Computed values

GaV3O8 (Cm) by HSE06 → largest local moment 0.70 μB, volume magnetization μ0M 0.00 T, energy change from FM to the most stable non-FM ordering -19 meV per magnetic atom
Y2Ge (Pnma) by r²SCAN → largest local moment 0.41 μB, volume magnetization μ0M 0.28 T, absolute value of the spin polarization at EF 8 %, energy change from FM to the most stable non-FM ordering 20 meV per magnetic atom
Cd2MnTeO6 (P21/c) by HSE06 → largest local moment 4.21 μB, volume magnetization μ0M 0.00 T, energy change from FM to the most stable non-FM ordering -10 meV per magnetic atom
Bi7CrRu16O48 (P-31m) by r²SCAN → largest local moment 2.46 μB, volume magnetization μ0M 0.00 T, absolute value of the spin polarization at EF 0.00 %, energy change from FM to the most stable non-FM ordering -75.3 meV per magnetic atom
Ta4NbV3 (Pmmm) by r²SCAN → largest local moment 1.45 μB, volume magnetization μ0M 0.00 T, absolute value of the spin polarization at EF 0.00 %
Y3O (R-3c) by r²SCAN → largest local moment 0.15 μB, volume magnetization μ0M 0.00 T, absolute value of the spin polarization at EF 0.00 %, energy change from FM to the most stable non-FM ordering -7 meV per magnetic atom
Ca2Ir2O7 (Imma) by r²SCAN (remark: the magnetic order is undecided) → largest local moment 0.75 μB, volume magnetization μ0M 0.07 T, absolute value of the spin polarization at EF 13 %
MnCoGe (P63mc) by r²SCAN (remark: the magnetic order is undecided) → largest local moment 3.54 μB, volume magnetization μ0M 0.00 T, absolute value of the spin polarization at EF 0.00 %, energy change from FM to the most stable non-FM ordering -1 meV per magnetic atom; vs lab value: MnCoGe (Pnma): net moment = 1.38 μB/atom; MnCoGe (hexagonal Ni2In-type, P63/mmc): ordered moment = 2.4 μB (for Mn, NMR)
Sn7VO16 (Immm) by r²SCANh (remark: the magnetic order is undecided) → largest local moment 0.84 μB, volume magnetization μ0M 0.04 T, energy change from FM to the most stable non-FM ordering 0.0 meV per magnetic atom
LaGd3 (P63/mmc) by r²SCAN → largest local moment 7.61 μB, volume magnetization μ0M 2.02 T, absolute value of the spin polarization at EF 22 %, energy change from FM to the most stable non-FM ordering 7 meV per magnetic atom
HfNb8Mo7O32 (Fmm2) by r²SCAN+U → largest local moment 1.72 μB, volume magnetization μ0M 0.07 T, absolute value of the spin polarization at EF 11 %, energy change from FM to the most stable non-FM ordering -53 meV per magnetic atom
ErMn2O5 (Pbam) by HSE06 (remark: 4f moments left out) → largest local moment 3.25 μB, volume magnetization μ0M 0.00 T, energy change from FM to the most stable non-FM ordering -16 meV per magnetic atom; vs lab value: ErMn2O5 (phase not stated): ordered moment = 6.9 μB (for Er, 1.5 K, sinusoidal order, neutron diffraction)
K8Li8Pb7MnF48 (P312) by PBE0 (remark: the magnetic order is undecided) → largest local moment 2.53 μB, volume magnetization μ0M 0.03 T
Pd3Ag2 (R-3m) by r²SCAN (remark: the magnetic order is undecided) → largest local moment 0.35 μB, volume magnetization μ0M 0.10 T, absolute value of the spin polarization at EF 51 %, energy change from FM to the most stable non-FM ordering 0.0 meV per magnetic atom
YbPtSb (F-43m) by r²SCAN+rVV10 (remark: the magnetic order is undecided) → largest local moment 0.53 μB, volume magnetization μ0M 0.00 T
TiFeGe2 (Pbam) by r²SCAN → largest local moment 2.43 μB, volume magnetization μ0M 0.00 T, absolute value of the spin polarization at EF 0.00 %, energy change from FM to the most stable non-FM ordering -39 meV per magnetic atom
GdAgTe2 (P-421m) by r²SCAN+rVV10 → largest local moment 7.02 μB, volume magnetization μ0M 0.00 T, energy change from FM to the most stable non-FM ordering -1 meV per magnetic atom
LaFe4Al8 (I4/mmm) by r²SCAN → largest local moment 2.22 μB, volume magnetization μ0M 0.00 T, absolute value of the spin polarization at EF 0.00 %, energy change from FM to the most stable non-FM ordering -6 meV per magnetic atom
Zr4Cu2N (Fd-3m) by r²SCAN → largest local moment 0.11 μB, volume magnetization μ0M 0.10 T, absolute value of the spin polarization at EF 20 %, energy change from FM to the most stable non-FM ordering 6 meV per magnetic atom
LaFeIrSi2 (I-4m2) by r²SCAN → largest local moment 1.76 μB, volume magnetization μ0M 0.00 T, absolute value of the spin polarization at EF 0.00 %, energy change from FM to the most stable non-FM ordering -38 meV per magnetic atom
MnPd5Si (P4/mmm) by r²SCAN+rVV10 (remark: the magnetic order is undecided) → largest local moment 4.17 μB, volume magnetization μ0M 0.00 T, absolute value of the spin polarization at EF 0.00 %, energy change from FM to the most stable non-FM ordering 0.0 meV per magnetic atom
V2Cu (P21/m) by r²SCAN → largest local moment 1.02 μB, volume magnetization μ0M 0.00 T, absolute value of the spin polarization at EF 0.00 %, energy change from FM to the most stable non-FM ordering -38 meV per magnetic atom
V3Pd5 (Pbam) by r²SCAN → largest local moment 2.02 μB, volume magnetization μ0M 0.00 T, absolute value of the spin polarization at EF 0.00 %
Th2CI3 (C2/m) by r²SCAN+D4 (remark: the magnetic order is undecided) → largest local moment 0.03 μB, volume magnetization μ0M 0.01 T, absolute value of the spin polarization at EF 28 %
Tb5Zn4Tl (P4/mmm) by r²SCAN (remark: 4f moments left out; the magnetic order is undecided) → largest local moment 0.09 μB, volume magnetization μ0M 0.01 T, absolute value of the spin polarization at EF 5 %, energy change from FM to the most stable non-FM ordering 4 meV per magnetic atom
Ca4Ti4O11 (P1) by r²SCAN → largest local moment 0.30 μB, volume magnetization μ0M 0.10 T, absolute value of the spin polarization at EF 75 %, energy change from FM to the most stable non-FM ordering 20 meV per magnetic atom
Mn4Co8Ga3As (R-3m) by r²SCAN (remark: the magnetic order is undecided) → largest local moment 3.11 μB, volume magnetization μ0M 1.19 T, absolute value of the spin polarization at EF 47 %, energy change from FM to the most stable non-FM ordering 1 meV per magnetic atom
CaCuF4 (I4/mcm) by r²SCAN+U → largest local moment 0.79 μB, volume magnetization μ0M 0.00 T, energy change from FM to the most stable non-FM ordering -1 meV per magnetic atom
RuIrO4 (Cmmm) by r²SCAN → largest local moment 0.50 μB, volume magnetization μ0M 0.00 T, absolute value of the spin polarization at EF 0.00 %, energy change from FM to the most stable non-FM ordering -16 meV per magnetic atom
Mg8V5O16 (C2/m) by r²SCAN+U (remark: the magnetic order is undecided) → largest local moment 1.52 μB, volume magnetization μ0M 0.12 T
CaLa12Ag3Ge4S28 (P3) by r²SCANh (remark: the magnetic order is undecided) → largest local moment 0.16 μB, volume magnetization μ0M 0.01 T
ErFe2Si2 (I4/mmm) by r²SCAN (remark: 4f moments left out) → largest local moment 2.57 μB, volume magnetization μ0M 0.76 T, absolute value of the spin polarization at EF 9 %, energy change from FM to the most stable non-FM ordering 40 meV per magnetic atom